Simulation summary

Crystal	Space group	System	experimental value	Method	Remark	Result
SrPt₂B₂C	I4/mmm	-	-	r²SCAN	-	intrinsic resistivity at 300 K 15.9 μΩ·cm
K4Li4Te3Se	Pm	-	-	GGA-PBEsol	-	E_f -1.07 eV per atom
K2PtSb2	Cmcm	-	-	AM05	-	mean atomic volume 32.4 Å³ per atom
alpha-Bi2O3	P21/c	at 15 GPa	Bi2O3 (P21/c) at ambient pressure: volume = 16.47 Å³/atom (diffraction)	PET-OMat-S (machine-learned potential)	-	mean atomic volume 14.5 Å³ per atom
L12 CoPt₃	-	-	-	r²SCAN	doubtful	density of states N(E) averaged over approximately EF ± 0.2 eV 0.747 states/eV per atom; average Fermi velocity 4.143 10⁵ m/s; spin polarization P close to the Fermi level -14.82 %
CdHg₂SeTe₂	I4̄m2	-	-	TASK	-	computed lowest direct band-gap energy E_dir 0.308 eV
barium yttrium oxide BaY₂O₄	Fd3̄m	-	-	HSE	-	minimum optical phonon frequency ω_min at the Γ point (imaginary modes negative) 112.0 cm^-1
strontium silicide SrSi₂	R3̄m	-	SrSi2 (I41/amd): formation enthalpy = -120.9 kJ/mol (298 K, Knudsen effusion mass spectrometry and weight loss)	r²SCAN	-	E_f -0.41 eV per atom
Sr₄SeSBr₄	C2/m	-	-	vdW-DF3-opt2	doubtful	electron effective mass 0.75 m₀
Ag-Al compound Ag₃Al₅	Fmm2	-	-	GGA-PBEsol	doubtful	density of states N(E) averaged over approximately EF ± 0.2 eV 0.353 states/eV per atom
ordered Ba₀.₅Sr₀.₅WO₄	I4̄	-	-	LDA	-	electron effective mass 1.88 m₀
Mo-Ta-W compound MoTaW₄	Cmmm	-	-	PBEsol+DMFT	-	computed bandgap energy 0.00 eV
ThCdNAs	R3̄m	+1.5% uniaxial strain along [11-20], other dimensions held	-	HSE	without LO-TO splitting	ω_max(Γ) 557 cm^-1
ordered Fe₂Al₀.₅Ga₀.₅B₂	C2/m	-	-	r²SCAN	-	density of states N(E) averaged over approximately EF ± 0.4 eV 0.219 states/eV per atom; spin polarization P close to the Fermi level 12.23 %; highest zone-center phonon frequency of the computed cell 915.0 cm^-1; largest local spin magnetic moment μ_spin 1.600 μB; E_mix (ref. Fe₂AlB₂ and Fe₂GaB₂, both Cmmm) -1.731 meV atom⁻¹
sodium tin chloride NaSnCl₃	R3c	-	-	vdW-DF	-	mean atomic volume 30.1 Å³ per atom
CsZnBiBr6	P312	on the lattice of CsCdBiBr6	-	GGA-PBEsol	-	ε(0) 11.3
KNaYScS₄	P2/m	-	-	GGA-PBEsol	without LO-TO splitting	ω_max(Γ) 303 cm^-1
AlSBr	C2/m	-	-	PET-OMat-S+D3(BJ) (machine-learned potential)	without LO-TO splitting	ω_max(Γ) 493 cm^-1
Pt-Pd-Zn-Ag compound Pt₄Pd₄ZnAg	C2/m	-	-	vdW-DF2	doubtful: it includes the strain energy of another functional's geometry	E_mix (ref. Pt₂Pd₂Zn and Pt₂Pd₂Ag, both Immm) 2.283 meV atom⁻¹
barium zinc oxide BaZnO₂	Cmcm	-	BaZnO2 (P3121): volume = 16.84 Å³/atom (diffraction)	GGA-PBEsol	-	mean atomic volume 15.3 Å³ per atom
yttrium gold sulfide YAuS₂	R3̄m	-	-	LAK	-	mean atomic volume 27.5 Å³ per atom
AgHgPSe₄	Pc	-	-	GGA-PBEsol	-	mean atomic volume 24.1 Å³ per atom
RbK3Tl2I6	C2	-	-	HSE	-	computed bandgap energy 4.11 eV
Mo-Co compound MoCo	P4/mmm	-	-	r²SCAN	-	minimum optical phonon frequency ω_min at the Γ point (imaginary modes negative) 178.3 cm^-1